With LDA, we obtain for NTi (+1.2% shear strain between [001] and [110]) a density of states within about 0.2 eV of the Fermi level of 0.413 states/eV per atom and a mean Fermi velocity of 7.113 10⁵ m/s.
With PET-MAD-S 1.6+D3(BJ) (machine-learned potential), we obtain for cinnabar (HgS) a volume of 24 Å³/atom. When HgS (P3221) is measured, the volume is 23.55 Å³/atom (diffraction).
Calculations on Sb2O2S [P21/m] with LDA yield a theoretical band gap of 1.6 eV.
With PBEsol, we obtain for Al<sub>2</sub>BaGaSi [I4mm, no. 107] a density of states within about 0.4 eV of the Fermi level of 0.399 states/eV per atom, a shear modulus (Hill average) of 33.12 GPa, a Young's modulus (Hill average) of 84.06 GPa, an elastic constant C11 of 93.55 GPa, an elastic constant C12 of 34.00 GPa and an elastic constant C13 of 53.47 GPa.
Calculations on CuPdZn<sub>2</sub> [Fm-3m, no. 225] with HISS yield a theoretical band gap of 0.0 eV.
With SevenNet-0 (machine-learned potential), we obtain for KLuO<sub>2</sub> [P6<sub>3</sub>/mmc, no. 194] (remark: without LO-TO splitting) a top optical phonon of 506 cm-1.
Calculations on CTi<sub>2</sub> [P-3m1, no. 164] with HSE06 yield a lowest optical phonon at the zone centre (negative if imaginary) of 264.8 cm⁻¹.
With r2SCAN, we obtain for MgScPdCu [F-43m] an electron-phonon coupling constant λ of 0.384 and an electrons' mean free path at 300 K of 7.464 nm.